DFT results

- MgZn3S2SeTe in Pm: r²SCAN V/N 23.3 Å3/atom
- C₃Sc₄ in I4̄3d, no. 220: HISS V/N 13.2 Å3/atom
- MgNb₂O₆ in C2/m, no. 12: GGA-PBEsol V/N 12.3 Å3/atom [experiment: MgNb2O6 (Pbcn): volume = 11.31 Å³/atom (diffraction)]
- TaF4 in Fmmm: vdW-DF2 V/N 14.0 Å3/atom
- AlGaGe₂Sr in I4̄m2, no. 119: GGA-PBEsol V/N 21.5 Å3/atom
- CoNiPdPt in Imma, no. 74: HSE V/N 13.9 Å3/atom
- O₄PtRu in Cmmm, no. 65: HSE12s+SOC V/N 10.4 Å3/atom
- BN in Fmm2, no. 42, -1% biaxial strain parallel to (010): rev-vdW-DF2 V/N 8.8 Å3/atom [experiment: unstrained BN (F-43m): volume = 5.91 Å³/atom (diffraction)]
- Zn2PN3 in Cmc21, -2% biaxial strain in the (010) plane: GGA-PBEsol V/N 10.1 Å3/atom
- SrZn5 in P6/mmm: vdW-DF2 V/N 21.7 Å3/atom [experiment: SrZn5 (Pnma): volume = 19.59 Å³/atom (diffraction)]
- stannite-type CdCu₂SiTe₄, +0.5% biaxial strain parallel to (001): r²SCAN V/N 28.1 Å3/atom
- Hf₅Se₁₂Sn in F222, no. 22: GGA-PBEsol V/N 25.1 Å3/atom
- Br in I4/m, no. 87: r2SCAN+D3(BJ) V/N 35.5 Å3/atom [experiment: Br (Cmce): volume = 32.99 Å³/atom (170 K, diffraction)]
- AlOZr₆ in R3̄, no. 148: r²SCAN V/N 19.8 Å3/atom
- Cd₆SeTe₅ in P31m, no. 157: SevenNet-0 (machine-learned potential) V/N 35.3 Å3/atom
- Cs4ClBr3 in Pm-3m: optB88-vdW V/N 45.8 Å3/atom
- CdSeTe₃Zn₃ in R3m, no. 160, external pressure of 2 GPa: GGA-PBEsol V/N 27.0 Å3/atom
- CoCuSn₈ in C222, no. 21: HISS V/N 22.4 Å3/atom
- Ag₂Ga₂SSe₃ in C2, no. 5, +1.6% biaxial strain parallel to (001): N12 V/N 23.9 Å3/atom
- NaPSn in P3m1, no. 156: GGA-PBEsol V/N 25.3 Å3/atom
- Au₃Ni in I4/mmm, no. 139: GGA-PBEsol V/N 15.4 Å3/atom
- rutile VO2 in P42/mnm: GAM V/N 10.2 Å3/atom [experiment: volume = 9.77 Å³/atom (diffraction)]
- MgIn2SnAs4 in I-42m: r²SCAN V/N 28.1 Å3/atom
- ordered Mg₀.₇₅Cd₀.₂₅S in P4̄3m, no. 215, uniaxially strained by -2.25% along [001]: HSEsol V/N 22.7 Å3/atom